Within GGA-PBEsol, Bi/Ta co-substituted anatase TiO2 with 1 Bi and 1 Ta on the Ti sublattice per 16 f.u. (most favorable arrangement found, P1 symmetry, no external stress, a ≤ b in the ideal anatase frame) (remark: not checked against measurements) is found to have a lattice parameter a of 3.779 angstrom, a cell parameter along the b axis of 3.809 angstrom, a c of 9.915 angstrom, a Vf.u. of 35.69 Å^3 and a maximum angular distortion of the unit cell from 90° of 0.2 °.

Within LDA, zinc blende AlN with B on 4.17% of the cation sites and Y on 4.17% of the cation sites (stress-free, one quasi-random Al44B2Y2N48 cell) (remark: not checked against measurements) is found to have a lattice parameter a of 4.347 angstrom.

Within LDA, zinc blende ZnS (fully relaxed cell) is found to have a lattice parameter a of 5.297 angstrom.

polar orthorhombic Hf0.5Zr0.5O2 (space group Pca2_1) with 3.12% of the cations replaced by Si and 3.12% by Ce (stress-free, Hf15Zr15SiCeO64 SQS supercell, one configuration) was studied in HSE (remark: not checked against measurements), where its lattice parameter a equals 5.257 angstrom, its unit-cell edge b equals 5.042 angstrom and its lattice parameter c equals 5.083 angstrom.

Within r2SCAN+rVV10, layered hexagonal (held flat) AlN with Mg on 16.7% of the cation sites and Zr on 16.7% of the cation sites (clamped to the wurtzite phase's (0001) plane at +3% biaxial strain, one quasi-random Al32Mg8Zr8N48 cell) (remark: not checked against measurements) is found to have a lattice parameter a of 3.340 angstrom and a lattice parameter c of 4.398 angstrom.

Within GGA-PBEsol, zinc blende Zn0.67Mg0.33O doped with 4.17% Sr on the cation sites (stress-free, Zn30Mg16Sr2O48 SQS supercell, one configuration) (remark: not checked against measurements) is found to have a lattice parameter a of 4.589 angstrom.

Be-doped layered hexagonal ZnO (25% of cation sites, layers held flat) (epitaxially strained to the (0001) plane of the wurtzite phase at -2% biaxial strain, single Zn36Be12O48 SQS) was studied in GGA-PBEsol (remark: not checked against measurements), where its lattice parameter a equals 3.030 angstrom and its lattice parameter c equals 5.538 angstrom.

halite-structured Al0.75Sc0.25N with a cation-site Si occupancy of 4.17% and an anion-site C occupancy of 4.17% (stress-free, Al34Sc12Si2C2N46 SQS supercell, one configuration) was studied in LDA (remark: not checked against measurements), where its lattice parameter a equals 4.140 angstrom.

Within r²SCAN, W5Si3 [I4/mcm] (W5Si3-type structure) is found to have a lattice parameter a of 9.614 angstrom and a c of 4.937 angstrom. In experiments on it, a = 9.605, c = 4.964 Å (W5Si3 type).

Within r²SCAN, layered hexagonal AlN kept flat, O substituting on 6.25% of the anion sites, with vacancies on 2.08% of the cation sites compensating (clamped to the wurtzite phase's (0001) plane at +2% biaxial strain, Al47N45O3 cell) (remark: not checked against measurements) is found to have a lattice parameter a of 3.170 angstrom and a lattice parameter c of 4.290 angstrom.

rutile TiO2 with 2 Al for Ti and 1 O vacancy in 8 formula units (lowest arrangement found, (101) film clamped to the lattice of RuO2, space group P1, the ideal rutile cell's axes) was studied in GGA-PBEsol (remark: not checked against measurements; the film keeps a shear from its dopants' order), where its lattice parameter a equals 4.574 angstrom, its cell parameter along the b axis equals 4.467 angstrom and its c equals 2.957 angstrom.

Within r2SCAN+rVV10, sodium and boron co-doped zinc blende ZnO, 4.17 at.% Na and 4.17 at.% B on the cation sublattice (stress-free, Zn44Na2B2O48 SQS supercell, one configuration) (remark: not checked against measurements) is found to have a lattice parameter a of 4.508 angstrom.

rock salt GaN with Be on 16.7% of the cation sites and Ti on 16.7% of the cation sites (stress-free, one quasi-random Ga32Be8Ti8N48 cell) was studied in r²SCAN (remark: not checked against measurements), where its lattice parameter a equals 4.229 angstrom.

GaN, layered hexagonal, buckling suppressed by constraint, cation-site dopants Ca (16.7%) and Zr (16.7%) (epitaxially strained to the (0001) plane of the wurtzite phase at 0% biaxial strain, single Ga32Ca8Zr8N48 SQS) was studied in LDA (remark: not checked against measurements), where its lattice parameter a equals 3.325 angstrom and its lattice parameter c equals 4.941 angstrom.

Zr-doped layered hexagonal AlN with charge-compensating cation vacancies (Zr on 6.25%, vacancies on 2.08% of cation sites), layers held flat (epitaxially strained to the (0001) plane of the wurtzite phase at -3% biaxial strain, single Al44Zr3N48 SQS) was studied in r2SCAN+rVV10 (remark: not checked against measurements), where its lattice parameter a equals 3.055 angstrom and its lattice parameter c equals 4.657 angstrom.

Within LDA, Ca/Sn co-doped rocksalt GaN with 25% Ca and 25% Sn on the cation sites (stress-free, Ga24Ca12Sn12N48 SQS supercell, one configuration) (remark: not checked against measurements) is found to have a lattice parameter a of 4.491 angstrom.

Within r2SCAN+rVV10, Al0.75Sc0.25N, layered hexagonal, buckling suppressed by constraint, cation-site dopants Ca (8.33%) and Ti (8.33%) (stress-free, Al28Sc12Ti4Ca4N48 SQS supercell, one configuration) (remark: not checked against measurements) is found to have a lattice parameter a of 3.465 angstrom and a lattice parameter c of 4.329 angstrom.

monoclinic CoGe was studied in r²SCAN, where its lattice parameter a equals 11.6072 angstrom, its unit-cell edge length b equals 3.7146 angstrom and its c equals 4.8719 angstrom. Experimentally, it has a = 11.65, b = 3.807, c = 4.945 Å (on the paper's own axes).

Be/Hf co-doped rocksalt GaN with 12.5% Be and 12.5% Hf on the cation sites (stress-free, Ga36Be6Hf6N48 SQS supercell, one configuration) was studied in r2SCAN+rVV10 (remark: not checked against measurements), where its lattice parameter a equals 4.263 angstrom.

a perovskite cell of 8 SrHfO3 units with co-substitution of 1 Sr by Na and 1 O by F (configuration: lowest-energy found, stress: none, space group: Pm, axes: pseudocubic (a ≤ b ≤ c)) was studied in GGA-PBEsol (remark: not checked against measurements), where its lattice parameter a equals 4.064 angstrom, its cell parameter along the b axis equals 4.070 angstrom, its c equals 4.070 angstrom, its Vf.u. equals 67.32 Å^3, its mean interoctahedral B–X–B bond angle equals 156.3 ° and its maximum angular distortion of the unit cell from 90° equals 0.4 °.

AlN, layered hexagonal, buckling suppressed by constraint, cation-site dopants Li (8.33%) and Ti (16.7%) (stress-free, Al36Ti8Li4N48 SQS supercell, one configuration) was studied in LDA (remark: not checked against measurements), where its lattice parameter a equals 3.323 angstrom and its lattice parameter c equals 4.092 angstrom.

perovskite SrZrO3 with 1 In and 1 Nb both substituting for Zr per 8 formula units (minimum-energy configuration among those sampled, fully optimized, P-1 symmetry, a ≤ b ≤ c in pseudocubic notation) was studied in GGA-PBEsol (remark: not checked against measurements), where its lattice parameter a equals 4.071 angstrom, its cell parameter along the b axis equals 4.081 angstrom, its c equals 4.091 angstrom, its Vf.u. equals 67.97 Å^3, its mean interoctahedral B–X–B bond angle equals 155.3 ° and its maximum angular distortion of the unit cell from 90° equals 0.5 °.

Within r2SCAN+rVV10, a (101) superlattice of rutile TiO2 and SiO2 (3 and 1 cation planes in turn, stress-free, space group P21/c, the ideal rutile cell's axes) (remark: not checked against measurements) is found to have a lattice parameter a of 4.467 angstrom, a cell parameter along the b axis of 4.479 angstrom, a c of 2.900 angstrom, a Vf.u. of 29.01 Å^3 and a maximum angular distortion of the unit cell from 90° of 0.4 °.

a coherent, periodic (110) multilayer of perovskite-phase BaTiO3 and BaSnO3 (3 and 1 cation planes in turn, stress-free, space group Pmm2, pseudocubic axes a ≤ b) was studied in r2SCAN+rVV10 (remark: not checked against measurements), where its lattice parameter a equals 4.002 angstrom, its cell parameter along the b axis equals 4.002 angstrom, its c equals 4.101 angstrom, its Vf.u. equals 65.67 Å^3 and its mean interoctahedral B–X–B bond angle equals 175.2 °.

Within r2SCAN+rVV10, rock salt GaN with Zn on 16.7% of the cation sites and Sn on 16.7% of the cation sites (stress-free, one quasi-random Ga32Zn8Sn8N48 cell) (remark: not checked against measurements) is found to have a lattice parameter a of 4.304 angstrom.

Within r2SCAN+rVV10, boron and gadolinium co-doped zinc blende AlN, 12.5 at.% B and 12.5 at.% Gd on the cation sublattice (stress-free, Al36B6Gd6N48 SQS supercell, one configuration) (remark: not checked against measurements) is found to have a lattice parameter a of 4.417 angstrom.

Within r²SCAN, Zn-doped layered hexagonal BeO (4.17% of cation sites, layers held flat) (stress-free, Be46Zn2O48 SQS supercell, one configuration) (remark: not checked against measurements) is found to have a lattice parameter a of 2.707 angstrom and a lattice parameter c of 5.379 angstrom.

AlN, layered hexagonal, buckling suppressed by constraint, cation-site dopants Mg (8.33%) and Zr (8.33%) (epitaxially strained to the (0001) plane of the wurtzite phase at 0% biaxial strain, single Al40Mg4Zr4N48 SQS) was studied in LDA (remark: not checked against measurements), where its lattice parameter a equals 3.158 angstrom and its lattice parameter c equals 4.430 angstrom.

Within r2SCAN+rVV10, zinc blende Zn0.67Mg0.33O with uncompensated vacancies on 4.17% of the O sites (stress-free, Zn32Mg16O46 SQS supercell, one configuration) (remark: not checked against measurements) is found to have a lattice parameter a of 4.513 angstrom.

Within r2SCAN+rVV10, Zn/W co-substituted anatase TiO2 with 1 Zn and 1 W on the Ti sublattice per 16 f.u. (most stable configuration found, fully relaxed cell, orthorhombic Pmm2, parent anatase axes with a ≤ b) (remark: not checked against measurements) is found to have a lattice parameter a of 3.778 angstrom, a cell parameter along the b axis of 3.788 angstrom, a c of 9.591 angstrom and a Vf.u. of 34.32 Å^3.

Ba-doped polar orthorhombic Hf0.5Zr0.5O2 (Pca2₁) with Ba on 6.25% of cation sites and charge-compensating vacancies on 3.12% of O sites ((001) film, in-plane biaxial strain 0%, a single quasi-random Hf15Zr15Ba2O62 configuration) was studied in GGA-PBEsol (remark: not checked against measurements), where its lattice parameter a equals 5.286 angstrom, its unit-cell edge b equals 5.033 angstrom and its lattice parameter c equals 5.115 angstrom.

Mo2C [Pbcn] (ζ-Fe2N type, a < c < b) was studied in r²SCAN, where its lattice parameter a equals 4.722 angstrom, its unit-cell edge length b equals 6.053 angstrom and its c equals 5.211 angstrom. Experimentally, it has a = 4.737, b = 6.032, c = 5.202 Å (powder XRD, on the paper's own axes).